Simulation summary

Within DFT-LDA, BaTiO3 (Pm-3m, #221) (on the lattice of PbTiO3) is found to have a calculated bandgap energy of 1.89 eV. Experiment gives unstrained BaTiO3 (Pm-3m) a band gap of 3.41 eV (thermal gap from high-temperature equilibrium conductivity (above 600 C), conductivity minimum vs PO2).
MgLi2 (Fd-3m) was studied in GGA-PBE, where its lowest Γ-point phonon frequency excluding acoustic modes (imaginary reported as negative) equals 82.29 cm⁻¹.
Within PBEsol+D3(BJ), a two-dimensional structure of MoSTe (+1% uniaxial strain along a shortest lattice vector) (remark: doubtful) is found to have an average electron effective mass of 0.63 m_0.
ordered Si2.5Ge0.5C2 (Imm2, #44) (-2% uniaxial strain along [010]) was studied in r2SCAN meta-GGA, where its DOS near EF (about ±0.2 eV) equals 0.069 states/eV per atom, its energy relative to the unstrained structure equals 5.123 meV/atom and its applied uniaxial stress (σ > 0 for tension) equals -7.038 GPa.
Sn2CGe (R3m) was studied in GGA-PBEsol, where its DOS near EF (about ±0.2 eV) equals 0.332 states/eV per atom and its Fermi velocity averaged over the Fermi surface equals 9.430 10⁵ m/s.
A sheet of TiSSe (-1.2% uniaxial strain in its plane, at right angles to a shortest lattice vector) was studied in GGA-PBEsol, where its DOS near EF (about ±0.2 eV) equals 0.225 states/eV per atom, its energy relative to the unstrained structure equals 1.181 meV/atom and its uniaxial membrane stress (negative in compression) equals -0.860 N/m.
Within GGA-PBEsol, Cs3Bi2 (C2/c, #15) (-1% uniaxial strain along [100]) is found to have an average volume per atom of 49.4 A^3/atom. Experiment gives unstrained Cs3Bi2 (C2/c) a volume of 50.91 Å³/atom (293 K, diffraction).
Within DFT-LDA, ordered Si0.5Ge0.25Sn0.25 (P-4m2, #115) (-2.4% biaxial strain in the (001) plane) is found to have a length of lattice vector a of 3.950 Å, a c-axis length of 5.862 Å, a mass per unit volume of 4.493 g/cm3, an average nearest-neighbour interatomic distance of 2.428 Å, a minimum first-shell coordination distance d_min of Sn of 2.527 Å and a distance from Sn to its farthest first-shell neighbor of 2.527 Å.
Within r2SCAN meta-GGA, CrVO3 (R3c) (+3% shear strain between [1-100] and [11-20]) is found to have a magnetic moment of 0.20 μB/atom.
P (Cmce, #64) (+1% biaxial strain in the (010) plane) was studied in DFT-LDA (remark: without LO-TO splitting), where its highest phonon wavenumber at q = 0 (without LO–TO splitting) equals 448 cm⁻¹. When unstrained P (orthorhombic A17 black phosphorus, Cmce) is measured, the highest zone-centre phonon is 467 cm⁻¹ (Raman).
A two-dimensional structure of WS2 (+1.5% biaxial strain in its plane) was studied in DFT-LDA, where its ionization potential equals 5.96 eV.
Ruddlesden-Popper Sr2HfO4 was studied in r2SCAN meta-GGA (remark: without LO-TO splitting), where its highest phonon wavenumber at q = 0 (without LO–TO splitting) equals 623 cm⁻¹.
Co4MgGe (P-6m2) (at 15 GPa) was studied in r2SCAN meta-GGA, where its magnetic moment equals 0.95 μB/atom.
Within HSE03, ordered Hf0.75Zr0.25O2 (P-4m2, #115) (at 12 GPa) is found to have a calculated bandgap energy of 5.73 eV.
Within DFT-LDA, ordered In0.25Ga0.75As (Amm2, #38) (+4.5% biaxial strain in the (001) plane) (remark: without LO-TO splitting) is found to have a highest phonon wavenumber at q = 0 (without LO–TO splitting) of 244 cm⁻¹.
MnO2 (P42nm) (+1% uniaxial strain along [110]) was studied in r2SCAN meta-GGA, where its hole effective mass (harmonic mean over directions) equals 1.758 m_0, its maximum local spin moment equals 2.390 μ_B, its energy relative to the unstrained structure equals 1.310 meV/atom and its applied uniaxial stress (σ > 0 for tension) equals 4.540 GPa. When unstrained MnO2 (P42/mnm) is measured, the ordered moment is 2.34 μB (for Mn).